First-principles data

Q: What does r2SCAN meta-GGA give for RuRhAgCu (space group F-43m) (on the lattice of RuRhAgAl)?
A: The magnetic moment is 0.80 μB/atom.

Q: What does DFT (PBEsol) give for chalcopyrite N2NaP (space group I-42d) (+4.5% biaxial strain in the (001) plane)?
A: The calculated minimum direct band gap is 4.494 eV.

Task: estimate the DFT (PBEsol) result for AlB2-type zirconium diboride (space group P6/mmm) (-2.4% biaxial strain in the (11-20) plane, other dimensions held).
Answer: avg. NN distance rNN 2.007 Å, shortest B–neighbor distance in the first coordination shell 1.776 Å and longest B bond length in the first coordination shell 1.812 Å

Task: estimate the CHGNet 0.3.0 (machine-learned potential) result for antifluorite Rb2Se (space group Fm-3m).
Answer: volume 44.4 A^3/atom
Experiment gives Rb2Se (Fm-3m) a volume of 42.97 Å³/atom (diffraction).

Task: estimate the DFT (PBEsol) result for Heusler GeLiPd2 (space group Fm-3m).
Answer: bulk modulus 143 GPa

Q: What does DFT (PBEsol) give for Ga (space group Cmce) (-1% uniaxial strain along [100])?
A: The electron-phonon coupling strength λ is 0.412 and the electron MFP at 300 K is 13.47 nm.
When unstrained Ga (Cmce) is measured, the electron–phonon coupling constant is 0.4 (by McMillan's formula, from Tc and Debye temperature, mu* = 0.1).

Q: What does rSCAN give for α-tantalum hemicarbide?
A: The electronic density of states near the Fermi level (within about 0.2 eV) is 0.230 states/eV per atom and the Fermi velocity averaged over the Fermi surface is 4.527 10⁵ m/s.

Q: What does DFT (PBEsol) give for CaCd2Sb2 (space group P-3m1)?
A: The volume is 27.9 A^3/atom.
In experiments on it, the volume is 28.44 Å³/atom (diffraction).